{"compound": "InBPAs", "space_group": "#160", "method": "PET-OMAD-S (machine-learned potential)", "elastic constant C11 [GPa]": 155.0, "elastic constant C12 [GPa]": 63.56, "elastic constant C13 [GPa]": 20.94, "elastic constant C33 [GPa]": 67.60, "elastic constant C44 [GPa]": -28.93}
{"compound": "C15 ScCo₂", "system": "ferromagnetic order", "method": "LDA", "remark": "doubtful: it includes the strain energy of another functional's geometry", "formation energy per atom [eV per atom]": -0.39, "experiment": "ScCo2 (Fd-3m): formation enthalpy = -97.5 kJ/mol (give or take 0.022, by direct synthesis calorimetry)"}
{"compound": "Rb2NaCrI6", "space_group": "P-3m1", "method": "PBEsol", "maximum local spin moment [μB]": 2.987}
{"compound": "AgSnAs", "space_group": "#166", "method": "LDA", "density of states within about 0.2 eV of the Fermi energy [states/eV per atom]": 0.311}